{"compound": "NbMo3S4Se4", "space_group": "P-6m2", "method": "r2SCAN+D3(BJ)", "mean atomic volume [Å³/atom]": 19}
{"compound": "WYbMg2O6", "space_group": "R3", "method": "SevenNet-0 (machine-learned potential)", "mean atomic volume [Å³/atom]": 12}
{"compound": "BaZnCd6", "space_group": "P4/mmm", "method": "PET-MAD-S 1.6 (machine-learned potential)", "mean atomic volume [Å³/atom]": 26}
{"compound": "M-Nb2O5", "method": "GGA-PBEsol", "mean atomic volume [Å³/atom]": 14, "experiment": "volume = 14.29 Å³/atom (diffraction)"}
{"compound": "PdPt3Se8", "space_group": "R-3", "system": "+0.8% biaxial strain in the (0001) plane", "method": "PET-OMat-S (machine-learned potential)", "mean atomic volume [Å³/atom]": 20}
{"compound": "NiPtCo", "space_group": "P3m1", "system": "-1.5% biaxial strain in the (11-20) plane", "method": "EAM (force field)", "mean atomic volume [Å³/atom]": 12}
{"compound": "AgCuBa4Si6", "space_group": "Fmm2", "method": "GGA-PBEsol", "mean atomic volume [Å³/atom]": 25}
{"compound": "β-Ga2O3", "method": "MACE-MPA-0 (machine-learned potential)", "mean atomic volume [Å³/atom]": 11, "experiment": "volume = 10.44 Å³/atom (273 K, diffraction)"}
{"compound": "Pt2Co5", "space_group": "C2/m", "method": "PET-OMat-S (machine-learned potential)", "mean atomic volume [Å³/atom]": 12}
{"compound": "CaAg4P2", "space_group": "Cmmm", "method": "PET-MAD-S 1.6 (machine-learned potential)", "mean atomic volume [Å³/atom]": 18}
{"compound": "Bi2TeO6", "space_group": "Cmce", "system": "-1% uniaxial strain along [010]", "method": "MACE-MPA-0 (machine-learned potential)", "mean atomic volume [Å³/atom]": 14}
{"compound": "SrBa3Ge2O6", "space_group": "P-3m1", "method": "r2SCAN+rVV10", "mean atomic volume [Å³/atom]": 18}
{"compound": "Bi2SnHg", "space_group": "P4/mmm", "method": "r²SCAN", "mean atomic volume [Å³/atom]": 31}
{"compound": "AlAgTi", "space_group": "P63/mmc", "method": "GGA-PBEsol", "mean atomic volume [Å³/atom]": 16}
{"compound": "B19 RhMo", "space_group": "Pmma", "system": "-1% biaxial strain in the (100) plane", "method": "GGA-PBEsol", "mean atomic volume [Å³/atom]": 14}
{"compound": "AlIn3Sb4", "space_group": "P4/mmm", "method": "MS-B86bl", "mean atomic volume [Å³/atom]": 27}
{"compound": "HgCd2MgTe4", "space_group": "P3m1", "system": "P3m1 order with 30% unlike pairs", "method": "BEEF-vdW", "mean atomic volume [Å³/atom]": 37}
{"compound": "Pt7Ta", "space_group": "Fm-3m", "method": "GGA-PBEsol", "mean atomic volume [Å³/atom]": 15}
{"compound": "Sn2HfS4Se2", "space_group": "Cm", "method": "HSE06+D3", "mean atomic volume [Å³/atom]": 25}
{"compound": "POF", "space_group": "P21", "method": "r2SCAN+D3(BJ)", "mean atomic volume [Å³/atom]": 16}
{"compound": "B11 AuTi", "space_group": "P4/nmm", "system": "+3% biaxial strain in the (110) plane", "method": "TM", "mean atomic volume [Å³/atom]": 17, "experiment": "unstrained AuTi (Pm-3m): volume = 17.23 Å³/atom (diffraction)"}
{"compound": "scheelite-type MoCaO4", "space_group": "I41/a", "method": "BEEF-vdW", "mean atomic volume [Å³/atom]": 14, "experiment": "volume = 12.98 Å³/atom (diffraction)"}
{"compound": "Ta4Pt3", "space_group": "P6/mmm", "method": "r²SCAN", "mean atomic volume [Å³/atom]": 17}
{"compound": "AmNTe", "space_group": "P4/nmm", "method": "r2SCAN+D3(BJ)", "mean atomic volume [Å³/atom]": 20}